Simulation summary

## MoWO<sub>4</sub>, free-standing 2D crystal
TPSS results
calculated band gap: 1.2 eV

## ZrHfSe<sub>4</sub> [C2/m, monoclinic]
DFT-LDA results
calculated band gap: 0.2 eV

## dilead molybdate [C2/m, monoclinic]
GGA-PBE results
calculated band gap: 3.0 eV
experiment: band gap = 4.25 eV (single crystal, optical absorption edge)

## CdI2-type platinum diselenide, free-standing 2D crystal, layer number N = 1
GGA-PBE results
calculated band gap: 1.3 eV
experiment: PtSe2 (1T monolayer, P-3m1): band gap = 1.79 eV (monolayer, film, scanning tunneling spectroscopy)